hybrid DFT (HSE06) gives Eu$_2$O$_2$Se in P$\bar{3}$m1, No. 164 (-3% axial strain along [11$\bar{2}$0] at fixed cross-section) a magnetization M of 2.40 Bohr magnetons per atom.
LDA+U predicts that EuBi2O4I in P4/mmm has a magnetization M of 0.75 Bohr magnetons per atom.
hybrid DFT (HSE06) predicts that MnNi$_5$ in P2/m, No. 10 has a magnetization M of 1.31 Bohr magnetons per atom.
DFT (PBEsol) gives CoPdNi$_2$In in P3m1, No. 156 a magnetization M of 0.54 Bohr magnetons per atom.
LAK gives Zr2FeRh in P4/mmm a magnetization M of 0.22 Bohr magnetons per atom.
AM05 predicts that ordered Cu$_2$FeSi$_{0.5}$Ge$_{0.5}$S$_4$ in Pm, No. 6 has a magnetization M of 0.50 Bohr magnetons per atom.
TPSS gives Ni$_2$AuCu in P4/mmm, No. 123 a magnetization M of 0.19 Bohr magnetons per atom.
HISS gives Sc$_3$MnIn$_2$ in P4/mmm, No. 123 a magnetization M of 0.62 Bohr magnetons per atom.
BLYP gives CoNiIr$_4$ in P4/mmm, No. 123 a magnetization M of 0.20 Bohr magnetons per atom.
DFT (PBEsol) predicts that OsTlCl$_6$ in R$\bar{3}$m, No. 166 has a magnetization M of 0.00 Bohr magnetons per atom.
r2SCAN+rVV10 gives MnTe in P6$_3$mc, No. 186 (using the CdTe cell parameters) a magnetization M of 2.50 Bohr magnetons per atom.
v2-sregTM gives FeIn$_2$ in Fmmm, No. 69 (using the FeSn$_2$ cell parameters) a magnetization M of 0.00 Bohr magnetons per atom.
DFT (r2SCAN) gives VTl$_2$F$_4$ in I4/mmm, No. 139 a magnetization M of 0.43 Bohr magnetons per atom.
r2SCAN+rVV10 gives CrMn$_2$Ni in Fm$\bar{3}$m, No. 225 a magnetization M of 3.01 Bohr magnetons per atom.
When FeGe (cubic B20, P213) is measured, the saturation moment per atom is 0.5 μB. r2SCAN+rVV10 predicts that hexagonal FeGe in P6/mmm has a magnetization M of 1.08 Bohr magnetons per atom.
hybrid DFT (HSE06) gives Fe$_2$CoPt$_6$Ni$_3$ in C2/m, No. 12 a magnetization M of 1.27 Bohr magnetons per atom.